Simulation summary

Mg2SnGeN4 (Pc) was studied in PBEsol, where its static relative permittivity equals 9.9.
otavite (CdCO3) (R-3c) was studied in PBEsol, where its static relative permittivity equals 10.1.
orthorhombic Ba2ScTaO6 (Amm2) was studied in PBE, where its static relative permittivity equals 36.8.
orthorhombic MgCdZn2O4 (Amm2) was studied in PBEsol (remark: doubtful), where its static relative permittivity equals 9.5.
cubic LiCa4B3N6 (Im-3m) was studied in PBEsol, where its static relative permittivity equals 14.3.
Within PBEsol, monoclinic HfZrGe2O8 (P2) is found to have a static relative permittivity of 14.6.
Within PBEsol, orthorhombic BiOBr (Pnma) is found to have a static relative permittivity of 24.7.
CsCl-type CsI (Pm-3m) was studied in PBE, where its static relative permittivity equals 9.4. Experimentally, it has a static permittivity of 6.29 (low temperature).
Within PBEsol, cubic double perovskite Sr2ZnWO6 is found to have a static relative permittivity of 52.1. When Sr(Zn0.5W0.5)O3 (alloy, P21/c) is measured, the static permittivity is 27.5 (ceramic, microwave frequency).
monoclinic SrMgO4 (P21/c) was studied in PBEsol, where its static relative permittivity equals 11.1.
Within PBEsol, rock-salt BaTe (Fm-3m) is found to have a static relative permittivity of 12.9.
Within LDA, rhombohedral ScInO3 (R3c) is found to have a static relative permittivity of 15.6.
hexagonal AgCuAl2O4 (P-6m2) was studied in PBE, where its static relative permittivity equals 10.2.
Within LDA, cubic Rb2TeCl6 (Fm-3m) is found to have a static relative permittivity of 8.6.
Within PBEsol, AlGa3P4 (P-43m) is found to have a static relative permittivity of 12.1.
Ba2ZrTiO6 (P4mm) was studied in PBEsol, where its static relative permittivity equals 55.3.
NaCl-type KBr was studied in PBEsol, where its static relative permittivity equals 5.3. As measured, it has a static permittivity of 4.66 (long-wave electrical value).
Within PBEsol, trigonal In2AlP2As (P3m1) (remark: doubtful) is found to have a static relative permittivity of 14.0.
Within PBEsol, orthorhombic YSc3InN5 (Imm2) (remark: doubtful) is found to have a static relative permittivity of 55.1.
cubic Al3GaN4 (Pm-3m) was studied in PBEsol, where its static relative permittivity equals 23.2.
Within PBEsol, Sn2MoWO10 (Pm) is found to have a static relative permittivity of 9.0.
trigonal CaMg2N2 (P-3m1) was studied in PBE, where its static relative permittivity equals 18.6.
Within PBE, orthorhombic K2AgSb (Cmcm) is found to have a static relative permittivity of 12.6.
orthorhombic Na5LiC6 (Imm2) was studied in PBEsol, where its static relative permittivity equals 7.7.
Within PBE, ilmenite-type MgGeO3 (R-3) is found to have a static relative permittivity of 11.4. As measured, MgGeO3 (Pbca) has a static permittivity of 6.8 (polycrystal, microwave dielectric measurement).
Within PBEsol, triclinic Ti2SiGeN4O2 (P1) is found to have a static relative permittivity of 9.2.
Within PBEsol, tetragonal Zr3TiO8 (I-42m) is found to have a static relative permittivity of 42.6.
Within PBEsol, Mg2ZnS3 (I-4m2) is found to have a static relative permittivity of 7.4.
ZrTiO4 (I41/amd) was studied in PBE, where its static relative permittivity equals 25.9. Experiment gives ZrTiO4 (Pbcn) a static permittivity of 42 (microwave range).
Mg5CdS6 (P31m) was studied in PBEsol, where its static relative permittivity equals 7.1.
CsRb3H4 (Pm-3m) was studied in PBEsol, where its static relative permittivity equals 9.8.
Within PBEsol, tetragonal Al4Sb2AsP (P-42m) (remark: doubtful) is found to have a static relative permittivity of 12.7.